formula  symmetry  case  theory  remark  result  measured
Ca2PtIn  P4/mmm  -  HSE06  doubtful: it relaxed to a cell whose proportions differ from the given one's by over 8%  lowest optical phonon at the zone centre (negative if imaginary) 65.21 cm⁻¹  -
Sr2Mg3Ga  R-3m  -  optB86b-vdW  -  calculated band gap 0.00 eV  -
D019 MoIr3  -  -  AM05  -  volume 14.1 Å³ per atom  volume 14.29 Å³/atom (diffraction)
Heusler ScCu2In  Fm-3m  -2% biaxial strain parallel to (001)  PBEsol  -  density of states within about 0.2 eV of the Fermi level 0.364 states/eV per atom; mean Fermi velocity 5.858 10⁵ m/s; energy relative to the unstrained cell 5.264 meV/atom; mean in-plane stress, positive in tension -2.468 GPa  -